compound & symmetry & system & theory & remark & result & measured \\
\hline
AuIn2 & Fm-3m & +3% biaxial strain in the (110) plane & LDA & - & electronic DOS in a window of about ±0.2 eV centered on the Fermi energy 0.344 states/eV per atom; ⟨v$_F$⟩ 11.24 10⁵ m/s; ΔE vs. the undeformed cell 12.15 meV/atom; average in-plane normal stress (+ tensile, − compressive) 2.851 GPa & - \\
ordered In$_{0.6}$Al$_{0.4}$P$_{0.2}$Sb$_{0.8}$ & Cm, no. 8 & +3% shear strain between [010] and [001] & GGA-PBEsol & - & ΔE vs. the undeformed cell 1.930 meV/atom; shear stress τ 0.686 GPa & - \\
As1 Bi1 K6 & P$\bar{6}$m2, no. 187 & - & GGA-PBEsol & - & lowest zone-center optical phonon frequency (negative if imaginary) 36.24 cm^-1 & - \\
ordered ScGa$_{0.5}$Al$_{1.5}$ & R$\bar{3}$m, no. 166 & - & GGA-PBEsol & - & atomic volume 17.5 A^3/atom & - \\
Cu2 H1 P1 S4 & P1, no. 1 & - & GGA-PBEsol & - & theoretical E$_g$ 1.33 eV & - \\
Co1 Ir3 Mn4 & I4/mmm, no. 139 & - & GGA-PBEsol & doubtful & E$_{MCA}$ (positive: easy axis, negative: easy plane) 0.007 meV/atom; MCA energy density (+ easy axis, − easy plane) 0.081 MJ/m³ & - \\
Cs3Cl2Br & P-6m2 & +1.6% uniaxial strain along [0001], other dimensions held & GGA-PBEsol & - & ΔE vs. the undeformed cell 0.785 meV/atom; uniaxial normal stress (compression negative) 0.433 GPa & - \\
In2 Pt1 & I4/mcm, no. 140 & on the lattice of RhIn2 & HSE & - & electronic DOS in a window of about ±0.4 eV centered on the Fermi energy 0.370 states/eV per atom & - \\
Sc4Ni6SnGe3 & Pm & at 3 GPa & mBEEF & - & theoretical E$_g$ 0.00 eV & - \\
Al4 Co1 Cu3 Ta4 & Amm2, no. 38 & at 20 GPa & r²SCAN & - & electronic DOS in a window of about ±0.4 eV centered on the Fermi energy 0.635 states/eV per atom & - \\
WCu7 & Fm-3m & - & OFR2 & doubtful: it includes the strain energy of another functional's geometry & enthalpy of formation 0.34 eV atom⁻¹ & - \\
zircon-type scandium vanadate & I4$_1$/amd, no. 141 & -2.4% uniaxial strain along [001] & HSE & - & absorption edge at α = 10 μm⁻¹ 5.305 eV; R at 589 nm 12.89 %; refractive index at 589 nm 2.120; absorption index k at 589 nm 0.000; refractive index at 193 nm 2.586; absorption index k at 193 nm 1.014 & - \\
rock-salt NbC & Fm-3m & +1.6% biaxial strain in the (110) plane & GGA-PBEsol & - & atomic volume 11.3 A^3/atom & unstrained NbC (Fm-3m): volume = 11.16 Å³/atom (diffraction) \\
Au2 Ge2 Sc3 Zn2 & Cm, no. 8 & - & SevenNet-0 (machine-learned potential) & - & atomic volume 18.2 A^3/atom & - \\
Mo4 Nb1 W1 & Cmmm, no. 65 & - & HISS & - & electronic DOS in a window of about ±0.2 eV centered on the Fermi energy 0.371 states/eV per atom; G$_H$ 137.3 GPa; Young's modulus (Voigt–Reuss–Hill average) 356.0 GPa; polycrystalline Poisson's ratio ν (Hill average) 0.296; polycrystalline P-wave velocity 6.390 km s⁻¹; v$_t$ (polycrystal) 3.438 km s⁻¹ & - \\
chalcopyrite copper gallium sulfide & - & -1% uniaxial strain along [110] & GLLB-SC & - & harmonic mean of the directional hole effective masses 0.489 m_e & unstrained CuGaS2 (chalcopyrite, I-42d): hole mass = 0.69 m_e \\
ordered Ba$_{0.5}$Sr$_{0.5}$ZrO$_3$ & Imm2, no. 44 & -2% uniaxial strain along [100] & GGA-PBEsol & doubtful & harmonic mean of the directional hole effective masses 2.402 m_e & - \\
Mn1 O4 V1 & Pmc2$_1$, no. 26 & - & GGA-PBEsol & - & atomic volume 10.3 A^3/atom & - \\
F6 Ga1 K1 Ni1 & P312, no. 149 & spins up-up-down & GGA-PBEsol & - & theoretical E$_g$ 1.75 eV & - \\
Ag1 Sc1 Sr1 Te3 & C2/m, no. 12 & - & PBE0 & - & theoretical E$_g$ 1.57 eV & - \\
As1 Bi1 Pd6 & R$\bar{3}$m, no. 166 & +0.75% uniaxial strain along [0001] & MACE-MPA-0 (machine-learned potential) & - & atomic volume 16.9 A^3/atom & - \\
Ba2 Pb1 Sr1 Te4 & P2/m, no. 10 & - & N12 & - & v$_t$ (polycrystal) 1.773 km s⁻¹; elastic Debye temperature θ$_D$ 173.2 K & - \\
F1 H1 Hg1 O1 & Pmn2$_1$, no. 31 & - & HSE & - & atomic volume 12.6 A^3/atom & F1 H1 Hg1 O1 (P212121): volume = 12.59 Å³/atom (diffraction) \\
Ge1 Ir3 La4 & Pmm2, no. 25 & at 6 GPa & GGA-PBEsol & - & electronic DOS in a window of about ±0.2 eV centered on the Fermi energy 0.537 states/eV per atom & - \\
TaRuFeIn & F-43m & - & r²SCAN & - & cell length a 6.219 Å; ρ$_{calc}$ 12.50 g/cm³; average nearest-neighbor distance 2.693 Å & - \\
C14 Cl8 S2 & P2$_1$/c, no. 14 & - & SevenNet-l3i5+D3(BJ) (machine-learned potential) & without LO-TO splitting & highest phonon wavenumber at q = 0 (without LO–TO splitting) 1530 cm^-1 & - \\
Ag1 Ca2 Cl6 Li1 & R3, no. 146 & at 2 GPa & LAK & - & median photon energy hν for optical transitions 10.08 eV & - \\
S7 Se1 Sn3 Ti1 & R3m, no. 160 & +2% uniaxial strain along [0001] & LAK & - & theoretical minimum direct band gap 1.111 eV & - \\
Hf1 N6 Y5 & C2/m, no. 12 & - & HSE12s & - & electronic DOS in a window of about ±0.4 eV centered on the Fermi energy 0.110 states/eV per atom & - \\
SnGaBO4 & Pnma & - & r²SCAN & - & electron band mass 0.79 m_e & - \\
Zn3FeS4 & I-42m & - & GGA-PBEsol & - & bulk modulus 78 GPa & - \\
Ca1 F6 Re1 & R$\bar{3}$, no. 148 & -0.8% uniaxial strain along [0001] & GGA-PBEsol & - & c 14.48 Å; average nearest-neighbor distance 1.988 Å; minimum first-shell distance around F 1.952 Å; longest center-to-vertex distance in the F coordination polyhedron 1.952 Å & - \\